PBEsol predicts that Ba3PbSe4 (space group Pm-3m) has a calculated band gap Eg of 1.54 eV.

HSE06 predicts that otavite (CdCO3) (space group R-3c) has a calculated band gap Eg of 4.78 eV.

PBE predicts that c-BAs (under 8 GPa) has a calculated band gap Eg of 1.14 eV. In the lab, BAs (zincblende, F-43m) at ambient pressure shows a band gap of 1.82 eV.

GW (G0W0 from PBE) predicts that rock-salt SrO (space group Fm-3m) (-3% (001) biaxial strain, out-of-plane dimension fixed) has a calculated band gap Eg of 4.81 eV. Experiment gives unstrained SrO (Fm-3m) a band gap of 5.7 eV.